Calculated properties

TiZrS4 [P3m1], -1.5% [11-20] uniaxial strain by GLLB-SC -> hole conductivity effective mass (directional harmonic mean) 0.435 m₀
SnPbSi [Cm], on the lattice of SnGeSi by r2SCAN (remark: doubtful) -> average DOS within approximately ±0.2 eV of the Fermi level 0.029 states/eV per atom
fluorite MgF2 [Fm-3m], -2% uniaxial strain along [110] by vdW-DF-cx -> electron effective mass 0.49 m₀
PbAl2HfO6 [R32] by PBEsol -> hole conductivity effective mass (directional harmonic mean) 1.242 m₀
Ga2AlAs2Bi [I-4m2] by r2SCAN (remark: doubtful: it includes the strain energy of another functional's geometry) -> ΔE_f -0.3 eV per atom
double perovskite BYNO, under uniaxial strain of -4.5% in the [111] direction, other dimensions fixed by PBEsol -> calculated energy band gap 2.9 eV; vs experiment: unstrained Ba2YNbO6 (Fm-3m): band gap 3.8 eV (powder, diffuse reflectance)
CoPdSi2 [P21] by revTPSS -> calculated energy band gap 0.0 eV
HfWTi2O8 [Cmmm], -1% [100] uniaxial strain by HSEsol -> magnetic moment 0.2 μB/atom
In4Ga3As7 [R3m] by PBE -> ΔE_f -0.3 eV per atom
CdAl2HfO6 [P-3m1], (0001) in-plane biaxial strain of +1.5% by LDA -> atomic volume 11 Å³/atom
SnSiO4 [P2], (100) in-plane biaxial strain of -1.2% by rigid-ion Morse (force field) -> atomic volume 15 Å³/atom
SbNbO4 [I-4m2] by PBEsol -> atomic volume 15 Å³/atom; vs experiment: SbNbO4 (Pna21): volume 13.47 Å³/atom (diffraction)